Compound & Space group & System & Method & Remark & Volume per atom [A^3/atom] & experiment \\
\hline
AlGeTaO6 & P42nm & - & SevenNet-0 (machine-learned potential) & - & 10.3 & - \\
Ba1 Ga5 Ru2 & Immm, No. 71 & - & MACE-MPA-0 (machine-learned potential) & - & 20.8 & - \\
La1 Se1 Te1 Tl1 & P-6m2, No. 187 & -1.6% equibiaxial strain in (0001) & mBEEF & - & 35.1 & - \\
Au1 B1 Se2 & I-42d, No. 122 & - & DFT (r2SCAN) & - & 19.0 & - \\
ordered In$_{0.2}$Ga$_{0.8}$P$_{0.6}$Sb$_{0.4}$ & Imm2, No. 44 & - & hybrid DFT (HSE06) & - & 24.6 & - \\
Ge2 Nb3 Si1 V3 & P-62m, No. 189 & pressure: 10 GPa & DFT-PBEsol & - & 14.2 & - \\
O2 Si1 & P2$_1$2$_1$2$_1$, No. 19 & +2% equibiaxial strain in (010) & non-SCC DFTB (tight binding) & - & 14.1 & unstrained O2 Si1 (P3221): volume = 12.55 Å³/atom (diffraction) \\
Ti6NbAl5 & Cmmm & - & SevenNet-l3i5 (machine-learned potential) & doubtful: it relaxed to a cell whose proportions differ from the given one's by over 8% & 16.6 & - \\
Co1 Ge2 Ni1 Sc1 & I-4m2, No. 119 & - & SevenNet-0 (machine-learned potential) & - & 15.0 & - \\
Mn1 Pt2 Ta1 & I4/mmm, No. 139 & - & DFT (LDA) & - & 14.3 & - \\
La2Cd6SiGe & Amm2 & - & DFT-PBEsol & - & 22.8 & - \\
O6 Sn1 Ta2 & C2/c, No. 15 & pressure: 5 GPa & DFT-PBEsol & - & 12.3 & O6 Sn1 Ta2 (Cc) at ambient pressure: volume = 12.85 Å³/atom (diffraction) \\
LaLi5 & F-43m & - & r²SCAN+SOC & - & 23.6 & - \\
Nb2Co2SiGe & P-4m2 & +2.4% uniaxial strain along [001] & DFT-PBEsol & - & 14.8 & - \\
Fe2Ru9Zn & P4/mmm & - & DFT (r2SCAN) & doubtful & 13.4 & - \\
Al2 Fe1 Ni1 & P4/mmm, No. 123 & - & MACE-MPA-0 (machine-learned potential) & - & 11.8 & - \\